First-principles data

Q: What does GGA-PBEsol give for a substitutional Br impurity at the S site in O3-type CrNaS<sub>2</sub> (1 in every 14 substituted)?
A: The ΔE<sub>sub</sub> is 0.82 eV.

Q: What does GGA-PBEsol give for monoclinic ordered Mg<sub>0.6</sub>Zn<sub>0.4</sub>O (space group C2/m)?
A: The bulk modulus K is 171 GPa.

Task: estimate the GGA-PBEsol result for WMoN2 (space group Pmm2).
Answer: bulk modulus K 390 GPa

Task: estimate the HSE06@PBE result for the neutral Hf self-interstitial in anatase HfO<sub>2</sub> (space group I4<sub>1</sub>/amd) (30-atom host supercell).
Answer: computed maximum gap around the Fermi energy 4.489 eV and computed E<sub>LUMO</sub> − E<sub>HOMO</sub> 1.475 eV
When undoped HfO2 (phase not stated) is measured, the band gap is 5.68 eV (approximate value).

Task: estimate the PBE+D3(BJ) result for monoclinic Ti<sub>3</sub>F<sub>6</sub>Br<sub>2</sub>Cl<sub>4</sub> (space group C2/m).
Answer: cell volume per atom 23.6 A^3/atom

Q: What does GGA-PBE give for the (11-20) surface of hexagonal Ag<sub>3</sub>Pd (space group P-6m2) (thickness t = 8.5 Å) (remark: doubtful: it includes the strain energy of another functional's geometry)?
A: The specific surface energy is 1.03 J/m².

Q: What does SCAN give for trigonal WTaSe<sub>2</sub>Te<sub>2</sub> (space group P3m1) (remark: doubtful: the average over energy may be far from the value at the Fermi level itself, and can even change the other way)?
A: The DOS within ~0.4 eV of E<sub>F</sub> is 0.410 states/eV per atom.

Task: estimate the GGA-PBEsol result for the (010) surface of orthorhombic V<sub>2</sub>O<sub>5</sub> (space group Pmmn) (thickness t = 5.8 Å).
Answer: average nearest-neighbour interatomic distance 1.691 Å, film thickness (nucleus to nucleus) 4.376 Å and smallest interatomic separation 1.587 Å

Task: estimate the revPBE result for Na2TaNbO6 (space group R3).
Answer: formation energy from the elements -2.53 eV per atom

Q: What does r²SCAN give for tetragonal Al<sub>2</sub>Cl<sub>5</sub>F (space group I4/mmm)?
A: The density is 2.329 g/cm3, the average nearest-neighbour interatomic distance is 2.144 Å, the unit cell dimension a is 6.602 Å, the unit-cell edge length c is 8.185 Å, the F–neighbour distance averaged over the 2 closest atoms is 1.845 Å and the Cl–neighbour distance averaged over the 2 closest atoms is 2.324 Å.

Task: estimate the AM05 result for tetragonal Ti<sub>4</sub>CN (space group I-4m2).
Answer: DOS within ~0.4 eV of E<sub>F</sub> 0.577 states/eV per atom

Q: What does rSCAN give for the (001) surface of cubic NaSi<sub>2</sub> (space group P4<sub>1</sub>32) (thickness t = 6.4 Å)?
A: The electron affinity (EA) is 3.97 eV.

Task: estimate the HSE result for the (110) surface of zincblende AlN (thickness t = 7.8 Å).
Answer: ionization potential (IP) 6.33 eV
Experiment gives AlN (P63mc) an ionisation energy of 9.5 eV (air-exposed epitaxial film, unchanged after sputter and anneal, synchrotron ARUPS).

Q: What does GGA-PBEsol give for the (110) surface of cubic Cu (space group Fm-3m) (thickness t = 6.3 Å)?
A: The average nearest-neighbour interatomic distance is 2.454 Å, the film thickness (nucleus to nucleus) is 4.883 Å and the smallest interatomic separation is 2.441 Å.

Task: estimate the PBE+D3(BJ) result for the (001) surface of B1 LiF (thickness t = 5.9 Å).
Answer: computed VBM–CBM gap 7.13 eV
Measurements on bulk LiF (Fm-3m) find a band gap of 13.7 eV (single crystal, optical absorption).

Q: What does rigid-ion Morse (force field) give for the (11-20) surface of rhombohedral AlScO<sub>3</sub> (space group R-3) (thickness t = 5.1 Å)?
A: The specific surface energy is 2.02 J/m².

Q: What does PBE+D3(BJ) give for the (100) surface of tetragonal Ca<sub>2</sub>SrF<sub>6</sub> (space group I4/mmm) (thickness t = 5.9 Å)?
A: The ionization potential (IP) is 6.34 eV.

Task: estimate the revPBE result for the (100) surface of SrPbZrTiO6 (space group I-4) (5.7 Å film).
Answer: computed VBM–CBM gap 3.27 eV

Task: estimate the optB88-vdW result for CSi3 (space group P3m1).
Answer: cell volume per atom 15.3 A^3/atom

Q: What does r²SCAN+D3(BJ) give for an atomically thin sheet of hexagonal ordered GaTe<sub>0.5</sub>Se<sub>0.5</sub> (space group P6<sub>3</sub>mc) (1 ML) (remark: doubtful)?
A: The ionization potential (IP) is 5.70 eV.

Q: What does r²SCAN give for the (100) surface of tetragonal Y<sub>2</sub>O<sub>2</sub>Te (space group I4/mmm) (thickness t = 7.8 Å)?
A: The electron affinity (EA) is 1.84 eV.

Task: estimate the PET-MAD-S 1.6 (machine-learned potential) result for the (010) surface of monoclinic PdTiSi<sub>2</sub> (space group P2<sub>1</sub>/m) (thickness t = 7.0 Å).
Answer: specific surface energy 1.28 J/m²

Task: estimate the GGA-PBEsol result for a neutral missing Al atom (site 2 of 2) in trigonal Al<sub>2</sub>InSc<sub>3</sub>N<sub>6</sub> (space group P3m1) (48-atom host supercell) (remark: doubtful: the moment doesn't fit the electron count, so bands are partly filled on this k-mesh).
Answer: net spin magnetic moment per cell 2.25 Bohr magnetons and max. atomic spin moment m<sub>s</sub> 0.373 Bohr magnetons

Task: estimate the PET-OMat-S+D3(BJ) (machine-learned potential) result for a neutral missing S atom in trigonal Zn<sub>3</sub>SSe<sub>2</sub> (space group P3m1) (24-atom cell, chemical potentials of the pure elements).
Answer: E<sub>form</sub> 3.84 eV

Task: estimate the GGA-PBEsol result for the (11-20) surface of TaWN2 (space group P3m1) (4.5 Å film) (remark: doubtful: the cells may differ in a second way, such as a distortion that only some of them made, so their differences needn't come from the stated change).
Answer: DOS within ~0.2 eV of E<sub>F</sub> 0.354 states/eV per atom

Task: estimate the r²SCAN result for tetragonal Mn<sub>2</sub>ThGe<sub>2</sub> (space group I4/mmm) (remark: doubtful: it includes the strain energy of another functional's geometry).
Answer: formation energy from the elements -0.46 eV per atom

Q: What does DFT-LDA give for a (001) slab of Al<sub>2</sub>Cu<sub>3</sub> (approximately 10 Å in thickness, {103}-oriented in the parent tetragonal frame, tin in place of the outermost aluminum)?
A: The WF is 4.59 eV.

Q: What does GGA-PBEsol give for the (110) surface of AlRhCo2 (space group Pmmm) (4.2 Å film)?
A: The average nearest-neighbour interatomic distance is 2.454 Å, the film thickness (nucleus to nucleus) is 2.534 Å and the smallest interatomic separation is 2.397 Å.

Task: estimate the PET-OMAD-S (machine-learned potential) result for a substitutional B impurity at the Si site (next to 4 Ge) in monoclinic ordered Ge<sub>0.4</sub>Si<sub>0.6</sub> (space group C2/m) (1 in every 18 substituted).
Answer: ΔE<sub>sub</sub> 0.60 eV

Task: estimate the GGA-PBE result for a neutral missing Zr atom (4-fold site) in tetragonal Zr<sub>3</sub>N<sub>4</sub> (space group I4<sub>1</sub>/amd) (28-atom host supercell) (remark: doubtful: the moment doesn't fit the electron count, so bands are partly filled on this k-mesh).
Answer: net spin magnetic moment per cell 3.185 Bohr magnetons and max. atomic spin moment m<sub>s</sub> 0.432 Bohr magnetons

Task: estimate the GGA-PBE result for monoclinic ordered HfGe<sub>0.5</sub>Si<sub>0.5</sub>O<sub>4</sub> (space group C2).
Answer: computed maximum gap around the Fermi energy 4.471 eV and computed E<sub>LUMO</sub> − E<sub>HOMO</sub> 4.471 eV

Task: estimate the PET-OMat-S+D3(BJ) (machine-learned potential) result for orthorhombic ZnGeN<sub>2</sub> (space group Pna2<sub>1</sub>).
Answer: cell volume per atom 11.5 A^3/atom
Experiment gives it a volume of 11.40 Å³/atom (diffraction).